Calculated properties

1T-SnSe2 (P-3m1), sheet, 2 layers / r2SCAN+rVV10 / VBM depth below vacuum: 6.31 eV
HfPtGe₂ (hafnium platinum germanide) (Pmn2₁, No. 31), (100) surface plane, 3.8 Å film / PBE / VBM depth below vacuum: 4.22 eV
CaI2 (Pnnm), (001) surface, 9.1 Å film / PBEsol / VBM depth below vacuum: 6.23 eV
ordered Si₀.₅Sn₀.₅ (Pmm2, No. 25), (100) surface plane, 6.4 Å film, hydrogen-capped / HSE06 / VBM depth below vacuum: 5.10 eV
SnPtSe4 (C2/m), sheet, 1 layer / LDA / VBM depth below vacuum: 5.55 eV
monoclinic indium tantalate, (001) surface plane, 7.8 Å film / r2SCAN / VBM depth below vacuum: 6.86 eV
alpha-lithium oxide, (111) surface plane, 5.3 Å film / HSE06@PBE / VBM depth below vacuum: 5.22 eV
BiSbBr₆, freestanding sheet / HSE06 / VBM depth below vacuum: 7.47 eV
GeSiN₂O (P2₁, No. 4), (001) surface plane, 9.6 Å film / WC / VBM depth below vacuum: 6.41 eV
zinc-blende GaP (F-43m), (110) surface, 11.7 Å film / WC / VBM depth below vacuum: 5.34 eV; vs measured: ionisation energy 6.01 eV ((110) face)
ordered Ge₀.₇₅Si₀.₂₅ (P6₃mc, No. 186), (101̄0) surface plane, 3.5 Å film, hydrogen-capped / r2SCAN / VBM depth below vacuum: 5.09 eV
HfPtS2Se2 (Pm), sheet, 2 layers / LDA (remark: doubtful) / VBM depth below vacuum: 5.98 eV
Ga4GeS8 (C2/m), (110) surface, 3.5 Å film / r2SCAN (remark: doubtful: the cells may differ in a second way, such as a distortion that only some of them made, so their differences needn't come from the stated change) / VBM depth below vacuum: 6.62 eV
MoSSe (P63mc), sheet, 5 layers / PBEsol (remark: doubtful) / VBM depth below vacuum: 3.65 eV
YAlInN₃ (yttrium aluminum indium nitride) (P3m1, No. 156), (112̄0) surface plane, 6.5 Å film / r2SCAN0 / VBM depth below vacuum: 4.67 eV
cadmium chloride (R3̄m, No. 166), freestanding sheet, 1 layer / rev-vdW-DF2 / VBM depth below vacuum: 8.13 eV
Sn₃Ge₅S₃Se₅ (Pm, No. 6), freestanding sheet, 2 layers / r2SCAN (remark: doubtful) / VBM depth below vacuum: 4.84 eV
diamond cubic Si (Fd-3m), (111) surface, 15.7 Å film, hydrogen-capped / HSE06@PBE / VBM depth below vacuum: 5.07 eV
indium(III) oxide (C2/m, No. 12), (001) surface plane, 6.6 Å film / vdW-DF2 / VBM depth below vacuum: 6.90 eV; vs measured: In2O3 (Ia-3): ionisation energy 8.15 eV
MgO (Fm-3m), (110) surface, 8.9 Å film / HSE06@PBE / VBM depth below vacuum: 6.00 eV; vs measured: MgO (Fm-3m): ionisation energy 6.7 eV (MIES)
PtPdS₄ (platinum palladium sulfide), freestanding sheet / PBE / VBM depth below vacuum: 6.12 eV
rock-salt LiCl (Fm-3m), (110) surface, 14.3 Å film / HSE06+D3(BJ) / VBM depth below vacuum: 7.66 eV
O'3-sodium nickel oxide (C2/m, No. 12), (100) surface plane, 5.0 Å film / LDA / VBM depth below vacuum: 6.79 eV
Pb₄SnS₂Se₃ (R3̄m, No. 166), (112̄0) surface plane, 4.3 Å film / PBE / VBM depth below vacuum: 4.64 eV